Within GGA-PBEsol, ScInAl2O6 [R3] is found to have a crystal density of 4.998 g/cc, an average distance from each atom to its closest neighbor of 1.928 Å, an a-axis length of 5.060 Å, a unit cell dimension c of 13.92 Å and an average distance d_avg from Al to the 6 nearest atoms of 1.932 Å. K2AuBi [Cmcm] was studied in GGA-PBE, where its crystal density equals 5.446 g/cc, its average distance from each atom to its closest neighbor equals 3.173 Å, its a-axis length equals 10.86 Å, its b lattice parameter equals 7.923 Å, its unit cell dimension c equals 6.863 Å and its average distance d_avg from Au to the 2 nearest atoms equals 2.780 Å. In experiments on it, a = 10.632 Å (single crystal, single-crystal X-ray diffraction, on the paper's own axes). ordered BaI1.75Cl0.25 [Pm, no. 6] was studied in LDA, where its crystal density equals 5.518 g/cc, its average distance from each atom to its closest neighbor equals 3.334 Å, its a-axis length equals 8.634 Å, its b lattice parameter equals 5.018 Å, its unit cell dimension c equals 10.23 Å and its conventional unit-cell parameter β equals 91.07 deg. Hf4SnSrBa2O12 [I4/mmm, no. 139] was studied in GGA-PBE, where its crystal density equals 7.963 g/cc, its average distance from each atom to its closest neighbor equals 2.248 Å, its a-axis length equals 5.892 Å, its unit cell dimension c equals 16.66 Å, its average distance d_avg from Sr to the 12 nearest atoms equals 2.924 Å and its average distance d_avg from Sn to the 12 nearest atoms equals 2.937 Å. Within GGA-PBEsol, WZr3O8 [P-4m2, no. 115] is found to have a crystal density of 7.611 g/cc, an average distance from each atom to its closest neighbor of 2.089 Å, an a-axis length of 3.566 Å and an average distance d_avg from Zr to the 8 nearest atoms of 2.202 Å. Within GGA-PBE, SnTiBa2O6 [Fm-3m, no. 225] is found to have a crystal density of 6.427 g/cc, an average distance from each atom to its closest neighbor of 2.193 Å, an a-axis length of 8.219 Å and an average distance d_avg from Ba to the 12 nearest atoms of 2.906 Å. Within GGA-PBE, Au3Na3Sb2 [R-3m, no. 166] is found to have a crystal density of 7.281 g/cc, an average distance from each atom to its closest neighbor of 2.968 Å, an a-axis length of 5.821 Å, a unit cell dimension c of 21.07 Å and an average distance d_avg from Na to the 14 nearest atoms of 3.551 Å. Bi2Ba3Na3P [P-6, no. 174] was studied in GGA-PBEsol, where its crystal density equals 5.242 g/cc, its average distance from each atom to its closest neighbor equals 3.237 Å, its a-axis length equals 8.311 Å, its unit cell dimension c equals 4.924 Å, its average distance d_avg from P to the 9 nearest atoms equals 3.309 Å and its average distance d_avg from Bi to the 9 nearest atoms equals 3.398 Å. Within LDA, GeO2 [I4/mmm, no. 139] is found to have a crystal density of 4.615 g/cc, an average distance from each atom to its closest neighbor of 1.750 Å, an a-axis length of 10.02 Å, a unit cell dimension c of 2.998 Å and an average distance d_avg from Ge to the 4 nearest atoms of 1.755 Å. Experimentally, GeO2 (amorphous, glass) has a density of 3.65 g/cm³. Within GGA-PBEsol, SnSi2O6 [C2, no. 5] is found to have a crystal density of 3.531 g/cc, an average distance from each atom to its closest neighbor of 1.662 Å, an a-axis length of 9.196 Å, a b lattice parameter of 4.871 Å, a unit cell dimension c of 5.688 Å and a conventional unit-cell parameter β of 90.71 deg. MnV3Fe4Co4Si4 [P-43m] was studied in GGA-PBE, where its crystal density equals 7.214 g/cc, its average distance from each atom to its closest neighbor equals 2.428 Å, its a-axis length equals 5.640 Å, its average distance d_avg from V to the 8 nearest atoms equals 2.436 Å and its average distance d_avg from Mn to the 8 nearest atoms equals 2.461 Å. InGaAl2Se6 [R3] was studied in GGA-PBEsol, where its crystal density equals 5.439 g/cc, its average distance from each atom to its closest neighbor equals 2.543 Å, its a-axis length equals 6.540 Å, its unit cell dimension c equals 17.61 Å, its average distance d_avg from In to the 6 nearest atoms equals 2.737 Å and its average distance d_avg from Ga to the 6 nearest atoms equals 2.595 Å. Within LDA, Cr3Ag3Se2STe3 [Cm, no. 8] is found to have a crystal density of 6.958 g/cc, an average distance from each atom to its closest neighbor of 2.504 Å, an a-axis length of 6.435 Å, a b lattice parameter of 11.13 Å, a unit cell dimension c of 7.338 Å and a conventional unit-cell parameter β of 107.1 deg. Within GGA-PBEsol, ScAlTaNbO8 [P2] is found to have a crystal density of 6.104 g/cc, an average distance from each atom to its closest neighbor of 1.917 Å, an a-axis length of 4.649 Å, a b lattice parameter of 5.577 Å, a unit cell dimension c of 4.971 Å and a conventional unit-cell parameter β of 90.12 deg. ordered Rb2Se0.5S0.5 [P4/mmm, no. 123] was studied in GGA-PBE, where its crystal density equals 2.967 g/cc, its average distance from each atom to its closest neighbor equals 3.433 Å, its average distance d_avg from Se to the 8 nearest atoms equals 3.483 Å and its average distance d_avg from S to the 8 nearest atoms equals 3.422 Å. Within GGA-PBEsol, Ga3ScO6 [R3, no. 146] is found to have a crystal density of 5.702 g/cc, an average distance from each atom to its closest neighbor of 1.946 Å, an a-axis length of 5.084 Å, a unit cell dimension c of 13.67 Å, an average distance d_avg from Sc to the 6 nearest atoms of 2.108 Å and an average distance d_avg from Ga to the 6 nearest atoms of 2.015 Å. Within LDA, Co3Pt2PdO6 [C2/m, no. 12] is found to have a crystal density of 10.82 g/cc, an average distance from each atom to its closest neighbor of 1.895 Å, an a-axis length of 4.825 Å, a b lattice parameter of 8.358 Å, a unit cell dimension c of 6.074 Å and a conventional unit-cell parameter β of 105.4 deg. Within GGA-PBE, YNi2 [Fd-3m] is found to have a crystal density of 7.387 g/cc, an average distance from each atom to its closest neighbor of 2.687 Å, an a-axis length of 7.186 Å and an average distance d_avg from Y to the 16 nearest atoms of 3.012 Å. When YNi2 (Fd-3m) is measured, a = 7.188 Å (MgCu2 type (C15)). Within GGA-PBE, Nb3Na2KS9 [P3m1, no. 156] is found to have a crystal density of 3.037 g/cc, an average distance from each atom to its closest neighbor of 2.467 Å, an a-axis length of 6.879 Å, a unit cell dimension c of 8.706 Å, an average distance d_avg from K to the 12 nearest atoms of 3.485 Å and an average distance d_avg from Na to the 12 nearest atoms of 3.490 Å. Within GGA-PBE, VCu3Se2S2 [Cmm2, no. 35] is found to have a crystal density of 4.532 g/cc, an average distance from each atom to its closest neighbor of 2.284 Å, an a-axis length of 7.686 Å, a b lattice parameter of 7.982 Å, a unit cell dimension c of 5.538 Å and an average distance d_avg from S to the 4 nearest atoms of 2.278 Å. Within r²SCAN, Nb5TaCN2 [Cm, no. 8] is found to have a crystal density of 9.287 g/cc, an average distance from each atom to its closest neighbor of 2.165 Å, an a-axis length of 5.344 Å, a b lattice parameter of 9.236 Å, a unit cell dimension c of 4.966 Å and a conventional unit-cell parameter β of 90.09 deg. ordered Bi2Se2.5S0.5 [Pm, no. 6] was studied in PBE+D3(BJ), where its crystal density equals 7.541 g/cc, its average distance from each atom to its closest neighbor equals 2.861 Å, its a-axis length equals 7.140 Å, its b lattice parameter equals 4.122 Å, its unit cell dimension c equals 9.739 Å and its conventional unit-cell parameter β equals 104.1 deg. Within GGA-PBEsol, ordered In0.5Al0.5As0.5P0.25Sb0.25 [Amm2, no. 38] is found to have a crystal density of 4.637 g/cc, an average distance from each atom to its closest neighbor of 2.504 Å, an a-axis length of 4.202 Å, a b lattice parameter of 8.402 Å, a unit cell dimension c of 11.89 Å and an average distance d_avg from P to the 4 nearest atoms of 2.520 Å. B2PN [Cm, no. 8] was studied in LDA, where its crystal density equals 3.279 g/cc, its average distance from each atom to its closest neighbor equals 1.681 Å, its a-axis length equals 10.56 Å, its b lattice parameter equals 2.855 Å, its unit cell dimension c equals 5.001 Å and its conventional unit-cell parameter β equals 116.6 deg.